DFT results

At the PET-MAD-S 1.6 (machine-learned potential) level, In<sub>4</sub>Al<sub>4</sub>P<sub>4</sub>Sb<sub>3</sub>As [R3m] (+0.5% biaxial strain in the (0001) plane) shows a volume per atom of 26.8 Å³ per atom.

At the Stillinger-Weber (force field) level, CdHg3Zn2Te6 [P3m1] shows a volume per atom of 31.8 Å³ per atom.

At the PBEsol level, Sc<sub>3</sub>InGa<sub>2</sub>N<sub>6</sub> [C2/c] shows a volume per atom of 10.9 Å³ per atom.

At the r²SCAN level, CrAuO2 [R-3m] (at 10 GPa) shows a volume per atom of 11.4 Å³ per atom.

According to PBE, In<sub>2</sub>AlPSb<sub>2</sub> [C2/m] (at 6 GPa) has a volume per atom of 23.3 Å³ per atom.

According to PBE+U, tetragonal PbTiO<sub>3</sub> [P4mm] (remark: doubtful: it relaxed to a cell whose proportions differ from the given one's by over 8%) has a volume per atom of 14.2 Å³ per atom. As measured, PbTiO3 (P4mm) has a volume of 12.68 Å³/atom (298 K, diffraction).

At the PET-MAD-S 1.6 (machine-learned potential) level, Mg3S2Se [P-3m1] (+1% biaxial strain in the (11-20) plane) shows a volume per atom of 18.9 Å³ per atom.

At the PBEsol level, Fe<sub>3</sub>Co [Pm-3m] (remark: doubtful) shows a volume per atom of 9.8 Å³ per atom.

According to SevenNet-0 (machine-learned potential), PbSnO<sub>2</sub>S [I4mm] has a volume per atom of 16.8 Å³ per atom.

At the PBE level, PdNiGe [P3m1] (+0.8% biaxial strain in the (0001) plane) shows a volume per atom of 14.2 Å³ per atom.

According to PBE+D3(BJ), Li<sub>4</sub>CuInSn<sub>2</sub> [R-3m] has a volume per atom of 16.6 Å³ per atom.

At the PBE level, V6GeSi [Pm-3] shows a volume per atom of 13.2 Å³ per atom.

According to MACE-MPA-0 (machine-learned potential), Mg<sub>2</sub>Zn<sub>3</sub>O<sub>5</sub> [Imm2] (+1.2% biaxial strain in the (010) plane) has a volume per atom of 12.5 Å³ per atom.

According to PET-MAD-S 1.6+D3(BJ) (machine-learned potential), In<sub>8</sub>Te<sub>2</sub>Se<sub>3</sub>S<sub>3</sub> [Pm] has a volume per atom of 29.8 Å³ per atom.

At the PBE+U level, Gd<sub>2</sub>Zr<sub>2</sub>Co<sub>4</sub>Ge<sub>7</sub> [I4/mmm] shows a volume per atom of 16.4 Å³ per atom.

At the PBEsol level, RuCoAl<sub>2</sub> [P4/mmm] (at 9 GPa) shows a volume per atom of 11.8 Å³ per atom.

According to PBE, GdFePt [Imma] (+2.4% biaxial strain in the (001) plane) has a volume per atom of 18.3 Å³ per atom.

According to MACE-MPA-0 (machine-learned potential), Mg<sub>2</sub>Pb [Fm-3m] has a volume per atom of 27.5 Å³ per atom. Experiment gives Mg2Pb (Fm-3m) a volume of 26.38 Å³/atom (293 K, diffraction).

At the r²SCAN level, NbTaCSi [R3m] (at 10 GPa) shows a volume per atom of 13.5 Å³ per atom.

At the PBEsol level, NiO [Cmcm] shows a volume per atom of 8.8 Å³ per atom. As measured, NiO (Fm-3m) has a volume of 9.12 Å³/atom (diffraction).

According to PBE, TiAlAs [Fdd2] (+3.6% biaxial strain in the (001) plane) has a volume per atom of 17.0 Å³ per atom.

At the PBE level, Ti<sub>2</sub>TaNi<sub>2</sub>Al<sub>11</sub> [P4mm] (+1% biaxial strain in the (100) plane) shows a volume per atom of 15.3 Å³ per atom.

At the LDA level, AlBN<sub>2</sub> [P3m1] shows a volume per atom of 8.1 Å³ per atom.

At the LDA level, rock-salt YS shows a volume per atom of 19.7 Å³ per atom. Experimentally, it has a volume of 20.65 Å³/atom (diffraction).